HSE06 run on Bi2Ge3O9 [P63/m], C substituting for Ge, 1 in 6 finished: computed largest gap near E_F = 4.564 eV, computed gap between the highest occupied and lowest unoccupied levels = 4.564 eV
evGW0@r2SCAN run on BaSO4 [Pnma, orthorhombic], neutral S vacancy (V_S), 48-atom host supercell (remark: doubtful) finished: computed largest gap near E_F = 5.117 eV
optB88-vdW run on YKGeS4 [P21, monoclinic], neutral K vacancy (V_K), 28-atom host supercell finished: computed largest gap near E_F = 2.459 eV, computed gap between the highest occupied and lowest unoccupied levels = 0.000 eV; vs lab value: undoped YKGeS4 (P21): band gap = 3.15 eV
r2SCAN+D3(BJ)-ATM run on TiK2O3 [Cmcm, orthorhombic], Hf at the Ti position (Hf_Ti), 1 in every 6 substituted finished: computed largest gap near E_F = 4.103 eV, computed gap between the highest occupied and lowest unoccupied levels = 4.103 eV
HSEsol run on GeSi3C3Sn [C2, monoclinic], neutral Si-on-Sn antisite defect (Si_Sn), 32-atom host supercell finished: computed largest gap near E_F = 0.873 eV, computed gap between the highest occupied and lowest unoccupied levels = 0.873 eV
r2SCAN+rVV10 run on Hg3Zn5S6Se2 [P3m1], neutral Hg vacancy (site 1 of 3), 48-atom cell (remark: doubtful) finished: computed largest gap near E_F = 0.673 eV
PBEsol run on BiLaCa2O6 [R-3, rhombohedral], S at the O position (S_O), 2.38% S doping (remark: doubtful: the cell isn't fully relaxed) finished: computed largest gap near E_F = 1.855 eV, computed gap between the highest occupied and lowest unoccupied levels = 1.855 eV
HSE06+D3(BJ) run on TiZrHf2Se8 [P2/m, monoclinic] finished: computed largest gap near E_F = 0.721 eV, computed gap between the highest occupied and lowest unoccupied levels = 0.721 eV